Computed values

We ran PET-OMat-S (machine-learned potential) on rhombohedral CsKLiSb (No. 160) and found that its formation energy per atom is -0.4 eV per atom.
In experiments on CuInS2 (I-42d), the formation enthalpy is -222 kJ/mol (give or take 0.034, from 902 to 1,110 K, by Knudsen-cell mass spectrometry). When CuAu-ordered CuInS2 (P-4m2) is calculated with DFT (LDA), the formation energy per atom is -0.6 eV per atom.
When tetragonal CaLa2Mg (No. 123) is calculated with DFT (r2SCAN), the formation energy per atom is 0.0 eV per atom.
We ran DFT-PBEsol on tetragonal ZrVSn (No. 129) and found that its formation energy per atom is -0.3 eV per atom.
We ran r2SCAN+rVV10 on monoclinic ordered PbSe0.6Te0.4 (No. 12) and found that its formation energy per atom is -0.6 eV per atom.
When Na3BiSe4 (Cmmm) is calculated with PET-OMAD-S (machine-learned potential), the formation energy per atom is -0.6 eV per atom.
We ran DFT (r2SCAN) on tetragonal Pt4Pd6LiZn (No. 139) and found that its formation energy per atom is -0.2 eV per atom.
We ran DFT-PBEsol on monoclinic Sr2ZnTeO6 (No. 12) and found that its formation energy per atom is -2.1 eV per atom.